## Fe4Se3F5 [Cmcm, #63]
r2SCAN meta-GGA results
remark: not the ground state; doubtful: it includes the strain energy of another functional's geometry
E_f: -1.39 eV per atom

## Al2TaVO8 [Cm, #8]
r2SCAN+rVV10 results
hole conductivity effective mass (directional harmonic mean): 3.201 mₑ

## RuCo3NiSi10 [Imm2, #44]
MACE-MPA-0 (machine-learned potential) results
mean atomic volume: 13.5 Å³/atom

## Cu3In2AlO6 [C2/m, #12]
GGA-PBEsol results
shortest bond length from Al to its first coordination sphere: 1.903 angstrom
maximum first-shell bond length around aluminum: 2.004 angstrom

## pyrargyrite (silver thioantimonite)
HSE06@PBE results
calculated lowest direct bandgap: 1.846 eV

## PtNi3Ga4 [R3, #146], +0.5% biaxial strain parallel to (0001)
PET-MAD-S 1.6 (machine-learned potential) results
elastic strain energy: 0.439 meV/atom
average in-plane stress (tensile positive): 1.065 GPa

## Hf3Se4Te2 [P-3m1, #164]
GGA-PBE results
density of states within about 0.2 eV of the Fermi energy: 0.167 states/eV per atom

## NaBiTe2 [R-3m, #166]
r2SCAN meta-GGA results
mean atomic volume: 33.0 Å³/atom

## ordered Sn0.5Si0.5O2 [P21, #4], strained +5.4% in shear between [100] and [010]
GGA-PBEsol results
remark: doubtful
hole conductivity effective mass (directional harmonic mean): 4.934 mₑ

## ZrMoTi2O8 [C222]
PW91 results
calculated energy band gap: 0.00 eV

## CaBeS4 [P21/c]
GGA-PBE results
D_calc: 2.620 g cm⁻³
average nearest-neighbor distance ⟨dNN⟩: 2.270 angstrom
cell length a: 6.118 angstrom
b lattice parameter: 6.017 angstrom
c: 6.113 angstrom
β (conventional cell): 92.62 degrees

## cubic GeTe [Fm-3m]
rVV10 results
cell length a: 6.094 angstrom
D_calc: 5.878 g cm⁻³
average nearest-neighbor distance ⟨dNN⟩: 3.047 angstrom
closest interatomic contact involving germanium: 3.047 angstrom
measured: a = 6.01 Å (β, rock-salt, high-temperature phase, stable above 630-700 K), density 6.14 g/cm³ (halite)

## Zr2FeSe2S2 [Cm, #8]
SevenNet-l3i5+D3(BJ) (machine-learned potential) results
lowest zone-center optical phonon frequency (negative if imaginary): 62.46 1/cm

## cobalt (Co) [Fd-3m, #227]
GGA-PBEsol results
remark: doubtful
Poisson's ratio (Hill): 0.315
vL (polycrystal): 6.193 km/s
measured: Co (P63/mmc): longitudinal speed of sound 5.73 km/s (298 K); Co (phase not stated): Poisson's ratio 0.31 (polycrystal, derived from measured elastic moduli)

## HfZr2SnO8 [C222, #21]
MACE-MPA-0+D3(BJ) (machine-learned potential) results
mean atomic volume: 14.4 Å³/atom

## pyrite-type magnesium ditelluride, +3% biaxial strain in (111), no Poisson relaxation
DFT-LDA results
remark: doubtful
hole conductivity effective mass (directional harmonic mean): 0.461 mₑ

## SrPd2As2 [I4/mmm]
revTPSS results
remark: doubtful: it includes the strain energy of another functional's geometry
E_f: -0.76 eV per atom

## ZrMoN2 [P-3m1]
PET-OMat-S (machine-learned potential) results
mean atomic volume: 11.2 Å³/atom

## Cr2PbGeI2, sheet
GGA-PBEsol results
magnetization M: 1.36 μB per atom

## AlB3As4 [P-43m, #215]
DFT-LDA results
remark: without LO-TO splitting
ω_max(Γ): 649 1/cm

## ordered In0.5Al0.5P [P-4m2, #115], +1% strain applied along the [110] axis
GGA-PBE results
cell length a: 4.057 angstrom
c: 5.707 angstrom
D_calc: 3.603 g cm⁻³
average nearest-neighbor distance ⟨dNN⟩: 2.445 angstrom
shortest bond length from P to its first coordination sphere: 2.408 angstrom
maximum first-shell bond length around phosphorus: 2.556 angstrom

## Ba2Sb2O5 [P21/c], +1% biaxial strain in the (001) plane
GGA-PBE results
calculated energy band gap: 1.83 eV

## MgCdZn2O4 [Amm2, #38]
PBE0@PBE results
calculated energy band gap: 3.05 eV

## beta-lead dioxide, +1.6% strain applied along the [110] axis
GGA-PBE results
remark: without LO-TO splitting
ω_max(Γ): 570 1/cm
measured: unstrained PbO2 (P42/mnm): highest zone-centre phonon 653 cm⁻¹ (Raman)

## GaInAsBi [R3m, #160]
GGA-PBE results
D_calc: 6.175 g cm⁻³
average nearest-neighbor distance ⟨dNN⟩: 2.617 angstrom
cell length a: 4.469 angstrom
c: 21.85 angstrom
mean bond length between the Bi site and its 4 nearest neighbours: 2.808 angstrom

## ordered Sn0.75Si0.25C [P-43m, #215]
HSE06@PBE results
calculated energy band gap: 2.37 eV

## HfWSiGe [Pmmm, #47]
WC results
E_f: -0.12 eV per atom

## IrNi [P4/mmm, #123]
GGA-PBEsol results
D_calc: 16.95 g cm⁻³
average nearest-neighbor distance ⟨dNN⟩: 2.568 angstrom
cell length a: 2.642 angstrom
c: 3.524 angstrom
mean bond length between the Ir site and its 12 nearest neighbours: 2.592 angstrom

## rock-salt LiCl [Fm-3m], +2% biaxial strain in the (001) plane
PBE+D3(BJ) results
mean atomic volume: 16.4 Å³/atom
measured: unstrained LiCl (Fm-3m): volume 17.00 Å³/atom (diffraction)

## ordered Sc0.5In0.5N [P4/mmm, #123], pressure: 3 GPa
SevenNet-0 (machine-learned potential) results
lowest zone-center optical phonon frequency (negative if imaginary): 153.2 1/cm

## Na2Bi2Fe2O7 [P-3m1]
PBE+U results
largest local spin magnetic moment μ_spin: 4.180 μB

## In2GaSb3 [P3m1]
r2SCAN meta-GGA results
remark: doubtful: it includes the strain energy of another functional's geometry
E_f: -0.22 eV per atom